First-principles data

Within r2SCAN+U, NiPuCl6 (nickel plutonium chloride) (R-3) is found to have a calculated bandgap of 1.02 eV.

Within HSE06, Ga2SnTeSe2 (P3m1) is found to have a calculated bandgap of 0.70 eV.

Within HSE06, Cs2IrF6 (cesium iridium fluoride) (P-3m1) is found to have a calculated bandgap of 2.19 eV.

NaYS2 (sodium yttrium sulfide) (R-3m) was studied in HSE06, where its calculated bandgap equals 3.27 eV. Experiment gives NaYS2 (R-3m) an optical gap of 4.01 eV (at room temperature, from photoluminescence excitation spectra, on an Eu-doped single crystal).